DFT results

TiC, thin film exposing the (001) face, about 13 Å thick, with Nb for the outermost Ti by PBEsol -> WF 3.63 eV
SnSSe (P6_3mc, no. 186), under +1.6% of biaxial strain in the (0001) plane (on the ordered crystal's own axes) by LDA -> theoretical width of the largest electronic gap close to E_F 0.281 eV, theoretical HOMO-LUMO gap 0.281 eV [observed: SnSSe (alloy, P-3m1): band gap = 1.59 eV (nanostructure, diffuse reflectance)]